| formula | symmetry | system | functional | result | expt. |
|---|---|---|---|---|---|
| chalcopyrite AgGaSe2 | I-42d | - | DFT-PBEsol | elastic constant C33 71.31 GPa; elastic constant C44 23.55 GPa; Poisson's ratio (Hill average) 0.361; longitudinal speed of sound in a polycrystal 3.864 km/s; transverse speed of sound in a polycrystal 1.804 km/s; elastic Debye temperature 208.8 K | C33 70.7 GPa (inelastic neutron scattering), C44 21.2 GPa (inelastic neutron scattering), Debye temperature 156 K (chalcopyrite) |
| GaBPSb | No. 156 | under biaxial strain of +2% in the (0001) plane | WC | calculated band gap 0.5 eV | - |